Calculated properties

ScInN2 (space group P4/mmm)
functional: DFT-PBE
shear modulus (Hill average): 111.5 GPa
Young's modulus (Hill average): 276.6 GPa
elastic constant C11: 354.3 GPa
elastic constant C12: 66.85 GPa
elastic constant C13: 120.1 GPa

FePdSi₄ (space group R3̄m), (0001) plane strained biaxially by -2.25%, remaining dimensions unchanged
functional: r²SCAN+rVV10
density of states within about 0.2 eV of the Fermi level: 0.279 states/eV per atom

CoFe (space group R3̄m)
functional: WC
density of states within about 0.2 eV of the Fermi level: 1.102 states/eV per atom
mean Fermi velocity: 2.914 10⁵ m/s
spin polarisation near the Fermi level: -54.79 %
largest spin moment on one atom: 2.443 μB
lab value: CoFe (Pm-3m): ordered moment = 2.8 μB (for Fe, ordered alloy, approximate, neutron diffraction and magnetization)

ordered PbS₀.₂Te₀.₈ (space group I4/mmm)
functional: PET-OMAD-S (machine-learned potential)
remark: without LO-TO splitting
highest zone-center phonon: 184 cm-1

ZrSnSe₄, freestanding sheet
functional: DFT-r2SCAN
work function: 6.03 eV

MnFePtNi (space group Pmmm), under uniaxial strain of +3% in the [001] direction
functional: DFT-PBEsol
longest distance from Pt to its first shell of neighbours: 2.622 Å
mean transverse strain: -1.027 %

Ta₂Mo₂O₁₁ (space group R3̄m), under uniaxial strain of +2.25% in the [112̄0] direction
functional: PBE+D3(BJ)
calculated smallest direct gap: 2.593 eV

HfZrRe2Si2 (space group Amm2)
functional: PET-OMAD-S (machine-learned potential)
formation energy: -0.81 eV/atom

rock-salt LaAs (space group Fm3̄m)
functional: DFT (LDA)
remark: doubtful
density of states within about 0.2 eV of the Fermi level: 0.096 states/eV per atom

WGe₂SiO₈ (space group Imm2), pressurized to 4 GPa
functional: DFT-PBE
density of states within about 0.4 eV of the Fermi level: 0.208 states/eV per atom

Zn₂SnSiO₆ (space group R3), (0001) plane strained biaxially by +2.4%, remaining dimensions unchanged
functional: DFT-r2SCAN
mean distance to the nearest neighbour: 1.891 Å
shortest distance from Sn to its first shell of neighbours: 2.067 Å
longest distance from Sn to its first shell of neighbours: 2.100 Å

wurtzite BeSe (space group P6₃mc)
functional: PBE+D2
shear modulus (Hill average): 56.41 GPa
Young's modulus (Hill average): 137.9 GPa
elastic constant C11: 163.2 GPa
elastic constant C12: 49.10 GPa
elastic constant C13: 32.08 GPa

Ge₆TeSe₅ (space group Cm), under uniaxial strain of +1.2% in the [001] direction
functional: DFT-PBEsol
lattice constant a: 6.986 Å
lattice constant b: 11.84 Å
lattice constant c: 6.938 Å
density: 5.857 g/cm³
mean distance to the nearest neighbour: 2.664 Å
shortest distance from Te to its first shell of neighbours: 2.802 Å

calomel (HgCl)
functional: r²SCAN+D3(BJ)
formation energy: -0.71 eV/atom
lab value: formation enthalpy = -63.32 kcal/mol for Hg2Cl2 (298.15 K)

VMoS2Se2 (space group P3m1)
functional: PBE+D3(BJ)
volume: 18.1 Å³/atom

Ti₆BSnSi (space group P6̄)
functional: BLYP
density of states within about 0.2 eV of the Fermi level: 0.712 states/eV per atom

Ge3Si3N8 (space group C2), -1.2% biaxial strain in the (010) plane
functional: PET-OMat-S (machine-learned potential)
energy relative to the unstrained cell: 3.007 meV/atom
mean in-plane stress, positive in tension: -3.766 GPa

BiInSe₂Te, freestanding sheet, biaxial in-plane strain ε = +0.5%
functional: PBE0@PBE
remark: doubtful
electron affinity: 4.32 eV

Sn₅Cu₃O₈ (space group P4mm)
functional: rev-vdW-DF2
volume: 16.5 Å³/atom

C₃Si (space group P3m1)
functional: GW (G0W0 from PBE)
calculated band gap: 2.01 eV

YGaAl₂N₄ (space group P4̄2m), with the lattice vectors of ScGaAl₂N₄
functional: PET-OMat-S (machine-learned potential)
shear modulus (Hill average): 45.35 GPa
Young's modulus (Hill average): 126.5 GPa
elastic constant C11: 241.9 GPa
elastic constant C12: 174.4 GPa
elastic constant C13: 178.0 GPa
elastic constant C33: 245.7 GPa

LaTiO₃ (space group P3̄m1)
functional: SevenNet-0 (machine-learned potential)
volume: 13.2 Å³/atom
lab value: LaTiO3 (Pm-3m): volume = 12.05 Å³/atom (diffraction)

ZnTiCSe (space group R3m)
functional: DFT-PBE
calculated band gap: 0.39 eV

TaRuIrCo (space group Pmmm), under uniaxial strain of -1.6% in the [100] direction
functional: DFT (LDA)
volume: 13.3 Å³/atom